DFT results

Compound  Space group  System  Theory  Remark  Result  experiment
Mg3Zn2Te5  I-4m2  +0.75% [001] uniaxial strain  LDA  -  energy relative to the unstrained cell 0.176 meV/atom; uniaxial stress, positive in tension 0.248 GPa  -
ZnCd2HgS4  P-42m  -  PET-OMat-S (machine-learned potential)  -  formation energy -0.5 eV per atom  -
TaSiBi  P4/nmm  -  PET-OMAD-S (machine-learned potential)  -  volume 19 Å³ per atom  -
KCo2P2  I4/mmm  -  r2SCAN  -  volume 18 Å³ per atom  -
γ-magnesium orthogermanate  -  -3% [001] uniaxial strain  PET-OMAD-S (machine-learned potential)  -  lowest optical phonon at the zone centre (negative if imaginary) 189.3 cm⁻¹  -
Au3Cu  Pm-3m  [110], [001] shear strain component = +2.4%  EAM (force field)  without LO-TO splitting  highest zone-center phonon frequency 176 cm⁻¹  -
NiAs-type chromium monosulfide  P6_3/mmc  lattice fixed to that of NbS  PBEsol  -  density of states within about 0.2 eV of the Fermi level 0.856 states/eV per atom; mean Fermi velocity 3.225 10⁵ m/s; spin polarisation near the Fermi level -14.61 %; largest spin moment on one atom 2.869 μB  unstrained CrS (C2/c): ordered moment = 3.4 μB (for Cr, 77 K)
indium  Im-3m  -  HSE06  -  volume 27 Å³ per atom  In (I4/mmm): volume = 26.02 Å³/atom (diffraction)
Be2SnGeSb2As2  C2  -  r2SCAN  -  volume 24 Å³ per atom  -
Ni2Co3Pd  P-6m2  (11-20) plane strained biaxially by -1%  EAM (force field)  -  volume 12 Å³ per atom  -
InAsS4  I-4  -  PET-MAD-S 1.6+D3(BJ) (machine-learned potential)  -  shear modulus (Hill average) 12.27 GPa; Young's modulus (Hill average) 31.35 GPa; elastic constant C11 36.89 GPa; elastic constant C12 8.81 GPa; elastic constant C13 22.71 GPa; elastic constant C33 35.45 GPa  -
L21 YPd2Sn  -  -  SOGGA  without LO-TO splitting  highest zone-center phonon frequency 179 cm⁻¹  -
Hf3Te2Se  R32  -  RPA@r2SCAN  -  formation energy -0.9 eV per atom  -
ZrTaW2Ge2  P4mm  -  PBEsol  -  density of states within about 0.2 eV of the Fermi level 0.651 states/eV per atom  -
Ca2Li3Ga  Cm  -  PBEsol  -  resistivity at 300 K 52 μΩ cm  -
Fe2Cu3  I4/mmm  -  PBEsol  -  transverse speed of sound in a polycrystal 2.717 km/s; elastic Debye temperature 404.3 K  -
Ta2WMo2C5  P3m1  -  optPBE-vdW  -  volume 11 Å³ per atom  -
MgCu2SiTe4  I-42m  -  r2SCAN  -  hole mass (harmonic mean over directions) 0.297 m_e  -
CrSiTe3  R-3  -  r2SCAN+D3(BJ)  -  volume 28 Å³ per atom  -
gallium(III) nitride  R3m  under 5 GPa pressure  r2SCAN+D4  -  mean electronic relative permittivity 5.371; long-wavelength refractive index (mean over directions) 2.317; birefringence (extraordinary less ordinary index) 0.015  GaN (P63mc) at ambient pressure: electronic permittivity = 5.3, refractive index = 2.6 (near the band-gap wavelength)
Ca3GaO  Pm-3m  (001) plane strained biaxially by +1.6%  MACE-MPA-0 (machine-learned potential)  -  volume 23 Å³ per atom  -
CdZnGeO4  Imma  -  PET-OMat-S (machine-learned potential)  -  bulk modulus 126 GPa  -
WRuNi2  P4/mmm  -  MS-B86bl  -  calculated band gap 0.0 eV  -
InGa2P2As  I-4m2  -  GFN1-xTB (tight binding)  -  elastic constant C44 42.77 GPa; Poisson's ratio (Hill average) 0.294; Vickers hardness (empirical estimate) 5.008 GPa; longitudinal speed of sound in a polycrystal 4.987 km/s; transverse speed of sound in a polycrystal 2.691 km/s; elastic Debye temperature 311.6 K  -
Y2ScInN4  Pmmm  -  HSE06  -  formation energy -1.4 eV per atom  -
GeSi2  I-4m2  ε = +2.4% along [001], all other strain components zero  LDA  -  calculated smallest direct gap 0.587 eV  -
Ca2CrSbO6  C2/m  -  PBEsol  -  formation energy -2.3 eV per atom  -
dhcp palladium  -  -0.8% [11-20] uniaxial strain  MACE-MPA-0 (machine-learned potential)  -  volume 16 Å³ per atom  unstrained Pd (Fm-3m): volume = 14.71 Å³/atom (diffraction)
Zr2GeC  R3m  -  PBEsol  -  formation energy -0.9 eV per atom  -
SrCaAuP  F-43m  -  r2SCAN  -  hole mass (harmonic mean over directions) 0.160 m_e; shear modulus (Hill average) 27.03 GPa; Young's modulus (Hill average) 69.44 GPa; elastic constant C11 122.1 GPa; elastic constant C12 19.51 GPa  -
Cd4ZnSeTe4  I-4m2  (001) plane strained biaxially by -2.25%  PET-MAD-S 1.6 (machine-learned potential)  without LO-TO splitting  highest zone-center phonon frequency 193 cm⁻¹  -
Hf2Nb2In  I4/mmm  -  PET-OMat-S (machine-learned potential)  -  elastic constant C44 58.63 GPa; Poisson's ratio (Hill average) 0.324; longitudinal speed of sound in a polycrystal 4.149 km/s; transverse speed of sound in a polycrystal 2.118 km/s; elastic Debye temperature 258.0 K  -